First-principles data

- InNaTe₂ in I4/mcm: DFT-PBEsol average volume per atom 29.9 Å³/atom [lab value: volume 31.53 Å³/atom (diffraction)]
- copper(II) chloride (CuCl₂) in P4/mmm: PBE+D4 average volume per atom 25.0 Å³/atom [lab value: CuCl2 (C2/m): volume 21.92 Å³/atom (diffraction)]
- Al₃Ir in P6₃/mmc: DFT-PBE average volume per atom 15.6 Å³/atom
- tungsten disulfide (WS₂) in P6₃/mmc, pressurized to 3 GPa: GFN1-xTB (tight binding) average volume per atom 16.3 Å³/atom [lab value: WS2 (P63/mmc) at ambient pressure: volume 17.68 Å³/atom (diffraction)]
- ordered Ge₀.₇Si₀.₃ in R3m, +3% isotropic strain within the (0001) plane: GFN1-xTB (tight binding) average volume per atom 24.6 Å³/atom
- Au₂Th in P6/mmm, pressurized to 3 GPa: SevenNet-0 (machine-learned potential) average volume per atom 22.2 Å³/atom [lab value: Au2Th (P6/mmm) at ambient pressure: volume 22.25 Å³/atom (diffraction)]
- NiCo₃Fe₄ in Pmm2: DFT-PBEsol average volume per atom 10.8 Å³/atom
- fluorite-type nickel disilicide: PET-OMAD-S (machine-learned potential) average volume per atom 13.1 Å³/atom [lab value: volume 13.17 Å³/atom (diffraction)]
- AlGaAsSb in P3m1: DFT-r2SCAN average volume per atom 25.8 Å³/atom
- zinc-blende FeN in F-43m, +1.6% uniaxial strain along [110]: optB88-vdW average volume per atom 9.5 Å³/atom [lab value: unstrained FeN (F-43m): volume 9.99 Å³/atom (diffraction)]
- ZnO in Cmc21: PET-OMat-S (machine-learned potential) average volume per atom 12.4 Å³/atom [lab value: ZnO (P63mc): volume 11.90 Å³/atom (293 K, diffraction)]
- Ru₂LaAs₂ in I4/mmm: DFT-PBE average volume per atom 19.2 Å³/atom
- CsCl-type CuY, pressurized to 4 GPa: DFT-PBEsol average volume per atom 19.2 Å³/atom
- TiNbTaN₃ in P-6m2, +2% axial strain in the [11-20] direction: PET-OMat-S (machine-learned potential) average volume per atom 10.5 Å³/atom
- Mn6ZnSn6 in P6/mmm: DFT-PBE average volume per atom 17.9 Å³/atom
- TaCuO₃ in R-3c: DFT-PBE average volume per atom 11.3 Å³/atom
- PdIrMn₆ in P-6m2: DFT-r2SCAN (remark: doubtful) average volume per atom 11.5 Å³/atom
- In5GaSb6 in C2/m, at 1 GPa: MACE-MPA-0 (machine-learned potential) average volume per atom 27.3 Å³/atom
- ordered Ga₀.₅Al₀.₅N in Pmn2₁, +1.6% isotropic strain within the (001) plane: DFT-PBE average volume per atom 11.5 Å³/atom
- NbTi₄C₂N₃ in R3m: PET-MAD-S 1.6 (machine-learned potential) average volume per atom 10.1 Å³/atom
- scandium phosphate (ScPO₄) in I-4: MACE-MPA-0 (machine-learned potential) average volume per atom 21.1 Å³/atom [lab value: ScPO4 (I41/amd): volume 10.50 Å³/atom (diffraction)]
- magnesium metagermanate (MgGeO₃) in C2/m, +1.5% isotropic strain within the (001) plane: DFT-PBEsol average volume per atom 10.3 Å³/atom [lab value: unstrained MgGeO3 (C2/c): volume 10.88 Å³/atom (293 K, diffraction)]
- CdZnSSe in Pmm2, at 0.5 GPa: DFT-PBEsol average volume per atom 23.3 Å³/atom
- AlHgO₂ in R-3m, pressurized to 2 GPa: DFT-PBEsol average volume per atom 11.4 Å³/atom